| crystal | symmetry | case | method | remark | result | measured |
|---|---|---|---|---|---|---|
| Ta4AlC3 | P63/mmc | - | revTPSS | the same as without the splitting, since it is a metal in revTPSS | highest Γ-point phonon frequency including LO-TO splitting 691 cm-1 | - |
| corundum (Al2O3) | - | at the r2SCAN geometry | LAK | - | calculated minimum vertical gap between the valence and conduction bands 7.45 eV | band gap = 8.8 eV |
| rock-salt CsF | Fm-3m | - | DFT (PBE) | - | optical dielectric constant 2.29 | electronic permittivity = 2.16 |
| HgCr2S4 | Fd-3m, No. 227 | - | HSE06 hybrid DFT | - | unit-cell parameter a 10.292 Å | a = 10.201 Å (spinel) |
| skutterudite RhAs3 | - | - | revTPSS | - | formation energy from the elements -0.41 eV per atom | - |
| anti-NiAs-type CrH | - | - | vdW-DF2 | - | bulk modulus 215 GPa | bulk modulus = 248 GPa (298 K, DAC XRD compression) |
| Ni2VGa | Fm-3m | - | DFT (PBE) | - | total magnetic moment per atom 0.00 μB per atom | - |
| YNiAl2 | Cmcm, No. 63 | - | vdW-DF2 | - | unit-cell parameter a 4.112 Å; unit-cell edge length b 10.455 Å; unit cell dimension c 6.945 Å | - |
| Ni2HfGa | Fm-3m, No. 225 | - | vdW-DF3-opt2 | - | formation energy from the elements -0.57 eV per atom | - |
| SrBi2Nb2O9 | Cmc21 | - | AM05 | - | unit-cell parameter a 25.056 Å; unit-cell edge length b 5.562 Å; unit cell dimension c 5.587 Å | a = 25, b = 5.506, c = 5.506 Å (diffraction, on the paper's own axes) |
| MnIrSn | F-43m | - | revPBE+D3 | - | spin moment per Mn atom 3.46 Bohr magnetons | - |
| L12 FePd3 | Pm-3m, No. 221 | - | r2SCAN meta-GGA | - | unit-cell parameter a 3.861 Å | a = 3.855 Å (Cu3Au type, X-ray diffraction) |
| KClO4 | Pnma, No. 62 | - | r2SCAN meta-GGA | - | optical dielectric constant 2.20 | - |
| BaPd(IO3)4 | P1, No. 1 | at the r2SCAN geometry | HSE06 with spin-orbit coupling | - | calculated minimum vertical gap between the valence and conduction bands 3.82 eV | band gap = 1.97 eV (UV-vis diffuse reflectance) |
| marcasite-type CrSb2 | - | - | DFT-LDA | - | atomic volume 21.2 Å^3/atom | volume = 22.59 Å³/atom (diffraction) |
| HgCl2 | Pnma, No. 62 | - | MS2 | - | formation energy from the elements -0.66 eV per atom | formation enthalpy = -224.3 kJ/mol (orthorhombic) |